Within RPBE, Li6SiWS8 (space group P-42m) is found to have a volume per atom of 29.2 Å³/atom.
Within PET-OMAD-S (machine-learned potential), Ga2CS (space group P3m1) (+1% biaxial strain in the (0001) plane) is found to have a volume per atom of 16.1 Å³/atom.
Within GFN1-xTB (tight binding), NiC6 (space group P6/mmm) is found to have a volume per atom of 8.6 Å³/atom.
Within DFT (PBE), IrPt2NiSi4 (space group Pm) (at 16 GPa) is found to have a volume per atom of 13.4 Å³/atom.
samarium monosulfide (space group Fm-3m, No. 225) was studied in DFT (PBEsol), where its volume per atom equals 23.0 Å³/atom. Experimentally, it has a volume of 23.15 Å³/atom (diffraction).
mercury manganese aluminum selenide (HgMnAl4Se8) (space group F-43m, No. 216) was studied in PET-OMat-S (machine-learned potential) (remark: not the ground state), where its volume per atom equals 23.1 Å³/atom.
LiIrIn2 intermetallic (space group Fm-3m, No. 225) was studied in rSCAN, where its volume per atom equals 17.0 Å³/atom. In the lab, it shows a volume of 16.88 Å³/atom (diffraction).
Within DFT (PBEsol), zirconium titanium niobium nitride (ZrTi2NbN4) (space group Cmmm, No. 65) is found to have a volume per atom of 10.3 Å³/atom.
Within MACE-MPA-0+D3(BJ) (machine-learned potential), lutetium gallium aluminum oxide (LuGa2AlO6) (space group R3, No. 146) is found to have a volume per atom of 10.2 Å³/atom.
B2 LaMg (space group Pm-3m) was studied in PET-OMat-S (machine-learned potential), where its volume per atom equals 31.3 Å³/atom. In experiments on it, the volume is 31.05 Å³/atom (diffraction).
lead tin selenide (PbSnSe2) (space group R-3m, No. 166) (+1.2% axial strain in the [11-20] direction) was studied in DFT (PBE), where its volume per atom equals 28.9 Å³/atom.
scandium aluminum nitride (Sc5Al2N7) (space group R-3m, No. 166) was studied in PET-OMAD-S+D3(BJ) (machine-learned potential), where its volume per atom equals 10.1 Å³/atom.